Simulation summary

r²SCANh gives γ′-trinickel aluminide a magnetization M of 0.26 Bohr magnetons per atom. As measured, it has a saturation moment per atom of 0.0575 μB (L12).
BLYP predicts that vulcanite copper(II) telluride has a cell volume per atom of 52.1 Å³ per atom. In the lab, it shows a volume of 21.37 Å³/atom (diffraction).
revPBE+D3 predicts that NdB4 (P4/mbm) has a lattice parameter a of 7.164 Å and a unit-cell edge length c of 4.080 Å. In experiments on it, a = 7.217, c = 4.102 Å (tetragonal).
mTASK gives tetragonal trimanganese tetraoxide (Mn3O4) (I4_1/amd, no. 141) (on the r2SCAN+U structure) a calculated bandgap of 1.27 eV.
RPBE predicts that tetragonal potassium copper trifluoride (I4/mcm, no. 140) (remark: without LO-TO splitting) has a top zone-centre optical mode of 463 1/cm.
r²SCAN0 gives tetragonal Fe14Y2B (P4_2/mnm, no. 136) a ΔEf of -0.07 eV per atom.
LAK predicts that L12 Rh3Ti has a ΔEf of -0.62 eV per atom.
B3LYP gives matlockite-type BaClF (P4/nmm) a Debye temp. of 236 K.
PBE+D3 gives tetragonal zircon BVO a cell volume per atom of 14.5 Å³ per atom. In the lab, BiVO4 (I41/amd) shows a volume of 14.63 Å³/atom (diffraction).
LDA gives rhombohedral antimony arsenide (SbAs) (R3m, no. 160) a lattice parameter a of 4.030 Å and a unit-cell edge length c of 10.436 Å. In the lab, SbAs (R3m) shows a = 4.066, c = 10.889 Å (single crystal, 295 K, single-crystal X-ray diffraction).
BLYP gives orthorhombic tin(II) sulfide (Pnma, no. 62) a ΔEf of -0.46 eV per atom. Experiment gives it a formation enthalpy of -0.518 eV/atom (298 K).
HSE06+D3 predicts that geikielite (magnesium metatitanate) has a calculated bandgap of 5.43 eV. In the lab, MgTiO3 (R-3) shows a band gap of 3.7 eV (298 K).
r²SCAN predicts that zinc-blende aluminum arsenide (F-43m, no. 216) (on the r2SCAN+rVV10 structure) (remark: of the electrons alone, at long wavelengths) has a refractive index (RI) of 2.86 and a n_max − n_min of 0.000. In experiments on it, the refractive index is 3.2 (300 K).
r²SCANh gives rhombohedral LAO a cell volume per atom of 10.8 Å³ per atom. In experiments on it, the volume is 10.85 Å³/atom (diffraction).
rev-vdW-DF2 gives cubic silicon pyrophosphate (Pa-3, no. 205) a calculated bandgap of 5.61 eV.
PBE predicts that triclinic YbNaP2S6 (P-1, no. 2) has a lattice parameter a of 7.034 Å, a b-axis lattice constant of 7.262 Å, an α of 86.50 °, a ∠(a, c) of 87.64 ° and a unit-cell parameter γ of 88.55 °.